With r2SCAN, we obtain for V(O)⁰ in Cs₂UO₂Cl₄ (C2/m) (36-atom cell) a net μ_spin per cell of 2 μB and a largest atomic spin magnetic moment of 1.605 μB.

Calculations on H substituting for O (3-fold site) in orthorhombic CuGeO3 (Pmma) (1 in 18) with rVV10 (remark: not the ground state) yield a net μ_spin per cell of 5 μB and a largest atomic spin magnetic moment of 0.642 μB.

With optB88-vdW, we obtain for Nb substituting for W (next to 6 Se) in W3MoS2Se6 (Cm) (1 in 6) (remark: doubtful) a net μ_spin per cell of 0.001 μB and a largest atomic spin magnetic moment of 0.000 μB.

Calculations on a neutral Al vacancy (site 2 of 2) in GaAl6As7 (R3) (56-atom cell) with PBEsol (remark: doubtful) yield a net μ_spin per cell of 0.310 μB and a largest atomic spin magnetic moment of 0.067 μB.

With r2SCAN+D4, we obtain for H(O) (site 2 of 3) in Ca₃TeO₆ (P2₁/c) (1 in 24) a net μ_spin per cell of 1 μB and a largest atomic spin magnetic moment of 0.141 μB.

With mBJ, we obtain for a neutral As vacancy (site 4 of 4) in Ga2AlAs2Sb (Pm) (24-atom cell) (remark: doubtful) a net μ_spin per cell of 0.363 μB and a largest atomic spin magnetic moment of 0.026 μB.

With GAM, we obtain for Bi(Ni) in NiB₂SiO₆ (R3̄) (1 in 7) a net μ_spin per cell of 11 μB and a largest atomic spin magnetic moment of 1.521 μB.

Calculations on a neutral O interstitial in GdSiO (C2/m) (24-atom cell) with PBEsol yield a net μ_spin per cell of 0.000 μB and a largest atomic spin magnetic moment of 6.823 μB.

With r2SCAN+rVV10, we obtain for Mn(Ge) in stannite-type Cu₂ZnGeTe₄ (1 in 4) (remark: doubtful: the moment doesn't fit the electron count, so bands are partly filled on this k-mesh) a net μ_spin per cell of 3.859 μB and a largest atomic spin magnetic moment of 4.244 μB.

With PBEsol, we obtain for Ir(Pd) in Cs₂PdSb₂ (C2/c) (1 in 6) a net μ_spin per cell of 1 μB and a largest atomic spin magnetic moment of 0.457 μB.

With BLYP, we obtain for trirutile WV₂O₆ a net μ_spin per cell of 7.937 μB and a largest atomic spin magnetic moment of 1.691 μB. In experiments on it, the ordered moment is 0.9 μB (for V, neutron powder diffraction).

With PBEsol, we obtain for Mg(Mn)⁰ (site 1 of 2) in MgMn₂P₂O₈F₂ (P1) (30-atom cell) a net μ_spin per cell of 11 μB and a largest atomic spin magnetic moment of 3.105 μB.

Calculations on P(O) (next to 4 Zn) in MgZn₇O₈ (I4̄2m) (1 in 16) with vdW-DF-C09 (remark: doubtful) yield a net μ_spin per cell of 0.333 μB and a largest atomic spin magnetic moment of 0.149 μB.

With vdW-DF, we obtain for Br(S) (site 2 of 4) in Hf₃SnS₄Se₄ (P3m1) (1 in 12) (remark: doubtful: the moment doesn't fit the electron count, so bands are partly filled on this k-mesh) a net μ_spin per cell of 0.534 μB and a largest atomic spin magnetic moment of 0.116 μB.

With r2SCAN, we obtain for Y substituting for Pd in L12 FePd3 (Pm-3m) (1 in 24) (remark: doubtful) a net μ_spin per cell of 33.74 μB.

With WC, we obtain for B(Si) in wurtz-stannite Cu₂FeSiS₄ (1 in 4) (remark: doubtful: the moment doesn't fit the electron count, so bands are partly filled on this k-mesh) a net μ_spin per cell of 16.88 μB and a largest atomic spin magnetic moment of 3.137 μB.

With HSE06, we obtain for Pb(In) in InGeI₃ (Cmcm) (1 in 6) (remark: doubtful) a net μ_spin per cell of 1 μB.

Calculations on P(Se) (site 5 of 5) in Mg₃Cd₃Se₅Te (P3m1) (1 in 20) with r2SCAN+D4 (remark: doubtful: the moment doesn't fit the electron count, so bands are partly filled on this k-mesh) yield a net μ_spin per cell of 0.556 μB and a largest atomic spin magnetic moment of 0.243 μB.

Calculations on a neutral As-on-N antisite in CaMn2NAs (Cmcm) (30-atom cell) with PBEsol yield a net μ_spin per cell of 0.001 μB and a largest atomic spin magnetic moment of 1.780 μB.

Calculations on V(N)⁰ (next to 2 B) in Al₂B₄N₃P₃ (C222) (48-atom cell) with TASK yield a net μ_spin per cell of 0.919 μB and a largest atomic spin magnetic moment of 0.157 μB.

With r2SCAN, we obtain for Ba₄Sr₂O₅N (P1) (middle pair) a net μ_spin per cell of 2 μB and a largest atomic spin magnetic moment of 0.614 μB.

Calculations on V(Sb)⁰ in YZnSbO (P4/nmm) (32-atom cell) with WC (remark: doubtful) yield a net μ_spin per cell of 0.000 μB and a largest atomic spin magnetic moment of 0.000 μB.

Calculations on V(Ga)⁰ (site 2 of 3) in Ga₃Al₂N₂P₃ (Cm) (30-atom cell) with LDA (remark: doubtful) yield a net μ_spin per cell of 0.471 μB and a largest atomic spin magnetic moment of 0.093 μB.

With HSE06, we obtain for Mo substituting for Nb in cubic perovskite BaNbO3 (Pm-3m) (1 in 8) (remark: doubtful) a net μ_spin per cell of 6 μB.

Calculations on Mn(Hf) in scheelite-type HfGeO₄ (1 in 4) with r2SCAN yield a net μ_spin per cell of 3 μB and a largest atomic spin magnetic moment of 2.803 μB.

Calculations on V(Te)⁰ (next to 2 Ba and 4 Sr) in BaSrTe₂ (P4/mmm) (32-atom cell) with Hartree-Fock yield a net μ_spin per cell of 0.000 μB and a largest atomic spin magnetic moment of 0.000 μB.

Calculations on Mo(Cr) (site 3 of 3) in Ba₅Cr₅O₁₄ (P3̄m1) (1 in 5) with r2SCAN (remark: not the ground state; doubtful: the run may have ended in a false, metastable or unconverged electronic or spin state) yield a net μ_spin per cell of 12 μB.

Calculations on Bi(Mg) in MgSc₂MoO₆ (R3) (1 in 4) with mBEEF yield a net μ_spin per cell of 9 μB and a largest atomic spin magnetic moment of 2.337 μB.

Calculations on a neutral Cu interstitial in SrCu3O4 (Cmmm) (32-atom cell) with r2SCAN+D3(BJ) (remark: doubtful: the moment doesn't fit the electron count, so bands are partly filled on this k-mesh) yield a net μ_spin per cell of 4.092 μB and a largest atomic spin magnetic moment of 0.551 μB.

Calculations on a neutral Sc interstitial in ScSnF5 (C2/c) (28-atom cell) with MS1 yield a net μ_spin per cell of 1 μB and a largest atomic spin magnetic moment of 0.276 μB.

With r2SCAN, we obtain for Se(Cu)⁰ in CsCuZnSe₂ (Cmme) (30-atom cell) a net μ_spin per cell of 1 μB and a largest atomic spin magnetic moment of 0.213 μB.

Calculations on Ta substituting for Ca (site 2 of 3) in breyite (CaSiO3) (P-1) (1 in 6) with SCAN+rVV10 yield a net μ_spin per cell of 3 μB and a largest atomic spin magnetic moment of 1.771 μB.